Calculated properties

crystal  symmetry  case  theory  remark  calculated band-gap energy [eV]  lab value
PdAsS  P2<sub>1</sub>3  -  sX-LDA  -  0.00  -
La2SbO2  I4/mmm  (101) surface, 11.5 Å film  HSE12s+SOC  -  0.00  La2SbO2 (anti-ThCr2Si2 type tetragonal, I4/mmm): band gap = 0.17 eV (film, optical absorption)
Al<sub>2</sub>BAs<sub>3</sub>(0 1 0)  Imm2  11.4-Å-thick slab  HSE06 hybrid DFT  -  1.26  -
Ba<sub>3</sub>CaMg<sub>2</sub>  P4/mmm  -  DFT-LDA  -  0.00  -
CaAuP(11-20)  P6<sub>3</sub>/mmc  6.3-Å-thick slab  HSE06 hybrid DFT  -  0.72  -
Mg<sub>6</sub>Rh<sub>2</sub>Pd  P-3m1  -  HSE06 hybrid DFT  -  0.00  -
TiRuFeAl(1 1 0)  F-43m  4.2-Å-thick slab  BEEF-vdW  doubtful  0.00  -
ScIrCoGa(1 1 0)  F-43m  10.7-Å-thick slab  BEEF-vdW  -  0.00  -
Pt<sub>3</sub>Al<sub>2</sub>(10-11)  P6<sub>3</sub>/mmc  8.8-Å-thick slab  HSE06 hybrid DFT  -  0.00  -
K<sub>2</sub>Pd<sub>3</sub>Te<sub>4</sub>  Fmmm  -  HSE06 hybrid DFT  -  0.72  -
SnZn<sub>2</sub>Sb<sub>2</sub>(1 0 0)  I4cm  16.6-Å-thick slab  HISS  -  0.00  -
MgEr2  I4/mmm  (001) surface, 13.2 Å film  DFT (PBEsol)  -  0.00  -
Mg<sub>2</sub>Al<sub>2</sub>S<sub>5</sub>  C2/m  -  TM  -  2.13  -
MgSnZn<sub>2</sub>O<sub>4</sub>  Cm  -  HSE06 hybrid DFT  -  2.33  -
V<sub>2</sub>Fe<sub>5</sub>Pt  C222  -  SCAN+rVV10  doubtful  0.00  -
Ni<sub>3</sub>C(11-20)  P6<sub>3</sub>22  4.5-Å-thick slab  r2SCAN+rVV10  -  0.00  -
IrRh<sub>2</sub>Co<sub>4</sub>(1 0 0)  C2/m  12.7-Å-thick slab  r2SCAN meta-GGA  -  0.00  -
Ta<sub>2</sub>W<sub>9</sub>Mo  P-3m1  -  r2SCAN meta-GGA  -  0.00  -
KScSeTe  R3m  -  HSE06 hybrid DFT  -  1.70  -
NbIr  Pmma  (001) surface, 14.5 Å film  DFT (PBEsol)  -  0.00  bulk NbIr (phase not stated): band gap = 0 eV (a metal, no gap)
Ba5AuAg4  P4/mmm  (110) surface, 5.6 Å film  HISS  -  0.00  -
CaAg<sub>2</sub>Ga<sub>2</sub>(1 0 0)  P4/nmm  8.6-Å-thick slab  HSE06 hybrid DFT  -  0.00  -
NaLiZnO<sub>2</sub>(1 0 0)  C2/m  21.1-Å-thick slab  HISS  -  4.18  -
GaAl<sub>2</sub>B<sub>2</sub>N<sub>5</sub>  Imm2  -  HSE06 hybrid DFT  -  3.98  -
InSnAu4Sb2Bi4  Pm  -  HSE06 hybrid DFT  -  0.00  -
VWMoGe<sub>6</sub>(1 0 0)  Fmm2  7.0-Å-thick slab  r2SCAN+rVV10  -  0.00  -
ZrMnGe  Pnma  (010) surface, 7.4 Å film  SCAN+rVV10  -  0.00  -
Pt<sub>3</sub>Ni  R-3m  -  HSE03  -  0.00  -
VPd<sub>2</sub>Ag  P4/mmm  -  HSE06 hybrid DFT  -  0.00  -
MnFeS3  P21/m  (010) surface, 8.1 Å film  HSEsol  -  0.00  -
Ir  -  (0001) film, about 13 Å thick, with Ru for the outermost Ir  HSE06 hybrid DFT  -  0.00  -
GaAl<sub>2</sub>BN<sub>4</sub>(1 0 0)  I-4  8.5-Å-thick slab  DFT (PBEsol)  doubtful: a missing or small moment may come from starting with too little spin, or none  0.00  -